| formula | symmetry | case | method | result | experiment |
|---|---|---|---|---|---|
| NbZn6Sn | P4/mmm | - | r2SCAN+SOC | density of states within about 0.2 eV of the Fermi energy 0.380 states/eV per atom | - |
| ZnCa2O3 | #71 | - | rigid-ion Morse (force field) | V/N 12.7 Å^3/atom | - |
| IrCoNb10 | #12 | - | PBEsol | transverse wave speed cT in a polycrystalline solid 2.585 km s⁻¹; Debye temperature from elastic constants 339.8 K | - |
| CdMg2O3 | #164 | at 2 GPa | LDA | V/N 10.1 Å^3/atom | - |
| Ga3Tl3S3Te2Se | #157 | - | rVV10 | lowest optical phonon frequency at Γ (imaginary shown as negative) 35.49 cm⁻¹ | - |
| Ag2LaKI6 | #146 | - | PBEsol | second-order elastic constant C33 28.99 GPa; second-order elastic constant C44 5.28 GPa; Poisson's ratio (Hill) 0.405; polycrystalline longitudinal elastic wave velocity vl 2.395 km s⁻¹; transverse wave speed cT in a polycrystalline solid 0.958 km s⁻¹; Debye temperature from elastic constants 96.65 K | - |
| Cd2YSbO6 | #146 | - | HSE06 | calculated bandgap 3.50 eV | - |
| α-SnS | - | at 1 GPa | PBEsol | V/N 22.9 Å^3/atom | SnS (Pnma) at ambient pressure: volume 24.19 Å³/atom (diffraction) |
| VPt3 | Pm-3m | -2% uniaxial strain along [111] | HSE06 | density of states within about 0.2 eV of the Fermi energy 0.463 states/eV per atom; near-EF spin polarization 48.54 %; largest local magnetic moment (spin contribution) 1.919 μ_B; elastic strain energy 6.213 meV atom⁻¹; applied uniaxial stress (σ > 0 for tension) -7.272 GPa | unstrained VPt3 (phase not stated): ordered moment 1 μB (for V, 1.7 K, atomically ordered) |
| GaAcBaO4 | #107 | - | r2SCAN | reciprocal of the direction-averaged inverse hole effective mass 1.312 m0 | - |
| Al2Sc5N7 | #166 | +1.5% biaxial strain in the (0001) plane, other dimensions held | r2SCAN | elastic strain energy 8.297 meV atom⁻¹; average in-plane stress (σxx + σyy)/2 (tensile > 0) 8.179 GPa | - |
| Ta2BiInO8 | #2 | - | MACE-MPA-0 (machine-learned potential) | V/N 13.2 Å^3/atom | - |